DFT results

Th2B2C3 [Pnnm]; r2SCAN; volume: 13.7 Å³/atom
CuO24Sr8W3Y4 [I4/mmm]; r2SCAN+U+rVV10; volume: 14.2 Å³/atom
ReTi [Pm-3m]; PBEsol; volume: 14.7 Å³/atom; vs lab value: volume 14.95 Å³/atom (diffraction)
AsK3O4 [I-42m]; r2SCAN; volume: 18.6 Å³/atom; vs lab value: AsK3O4 (Cccm): volume 15.93 Å³/atom (diffraction)
Eu2Pd3AuGa4 [P4mm]; r2SCAN; volume: 19.7 Å³/atom
Ba4Hf3O10 [I4/mmm]; r2SCAN; volume: 15.5 Å³/atom
BaMg2S3 [Immm]; r2SCAN; volume: 23.1 Å³/atom
MnCuAl2 [P4/mmm]; r2SCAN; volume: 13.3 Å³/atom
Ca2O4V [Pbam]; r2SCAN+U; volume: 11.9 Å³/atom
CsCu2Te6Y3 [C2/m]; HSE06; volume: 33.3 Å³/atom
Cd3LiRbS4 [Cm]; r2SCANh; volume: 24.8 Å³/atom
CaP2Sr2 [Cmc21]; LAK; volume: 30.4 Å³/atom